Computed values

With GGA-PBEsol, we obtain for orthorhombic Au5In [Pmm2] a V/N of 17.8 A^3/atom. Calculations on trigonal SnGe2Te3 [P-3m1] (-1% equibiaxial strain in (0001)) with GGA-PBE yield a V/N of 28.6 A^3/atom. With SevenNet-l3i5 (machine-learned potential), we obtain for Ga2Sn [P63/mmc] a V/N of 22.4 A^3/atom. Calculations on orthorhombic MnFeNi2 [Pmmm] with GGA-PBEsol yield a V/N of 10.9 A^3/atom. Calculations on orthorhombic Ta3VSe10 [Amm2] (pressure: 1 GPa) with GGA-PBEsol yield a V/N of 30.1 A^3/atom. With GGA-PBE, we obtain for monoclinic HfZrTi2Ir4Si4 [Pm] a V/N of 15.4 A^3/atom. Calculations on Ru9Rh [P-6m2] (-1% biaxial strain in the (0001) plane) with GFN1-xTB (tight binding) yield a V/N of 13.9 A^3/atom. With GGA-PBEsol, we obtain for 24R-SiC [R3m] a V/N of 10.5 A^3/atom. Experimentally, it has a volume of 10.37 Å³/atom (24-layer polytype, diffraction). With SevenNet-l3i5 (machine-learned potential), we obtain for KNaFeF4 [Amm2] a V/N of 15.7 A^3/atom. Calculations on orthorhombic ScSn2BiO6 [Amm2] with SevenNet-0 (machine-learned potential) yield a V/N of 15.8 A^3/atom. With MACE-MPA-0 (machine-learned potential), we obtain for rhombohedral HgGeSb2 [R3m] (uniaxial strain ε = +0.8% along [0001]) a V/N of 33.5 A^3/atom. With GFN1-xTB (tight binding), we obtain for tetragonal In4NPAs2 [P-42m] (pressure: 2 GPa) a V/N of 23.7 A^3/atom. With SevenNet-l3i5 (machine-learned potential), we obtain for cubic Ba2ZrHfO6 [Fm-3m] a V/N of 15.1 A^3/atom. Calculations on monoclinic LaTaO4 (uniaxial strain ε = -0.75% along [100]) with GGA-PBEsol yield a V/N of 13.4 A^3/atom. Measurements on unstrained LaTaO4 (P21/c) find a volume of 13.58 Å³/atom (diffraction). With r²SCAN, we obtain for rhombohedral CuAuO2 [R-3m] a V/N of 14.2 A^3/atom. Calculations on tetragonal KBiHf2O6 [P4/mmm] with r²SCAN yield a V/N of 13.7 A^3/atom. With PET-OMat-S (machine-learned potential), we obtain for Hf2Zr2AuCu [C2/m] (-4.5% biaxial strain in the (010) plane) a V/N of 19.3 A^3/atom. Calculations on baddeleyite (ZrO2) with GGA-PBE yield a V/N of 11.9 A^3/atom. When ZrO2 (P21/c) is measured, the volume is 11.74 Å³/atom (diffraction). With GGA-PBEsol, we obtain for Au [Fm-3m] (at 8 GPa) a V/N of 16.3 A^3/atom. Experiment gives Au (Fm-3m) at ambient pressure a volume of 16.88 Å³/atom (293 K, diffraction). Calculations on L12 Pt3Ga [Pm-3m] with GGA-PBE yield a V/N of 15.3 A^3/atom. When Pt3Ga (P4/mbm) is measured, the volume is 14.76 Å³/atom (diffraction). With LDA, we obtain for tetragonal LuBiAl2O6 [P4/mmm] a V/N of 9.9 A^3/atom. Calculations on Sn2TiTaO6 [Pmm2] (+1% biaxial strain in the (001) plane) with SevenNet-l3i5 (machine-learned potential) yield a V/N of 13.5 A^3/atom. Calculations on HfSi2O6 [C2] with PET-OMAD-S (machine-learned potential) yield a V/N of 15.5 A^3/atom. Calculations on trigonal Cu2GaAl2 [P3m1] with MACE-MPA-0 (machine-learned potential) yield a V/N of 15.0 A^3/atom.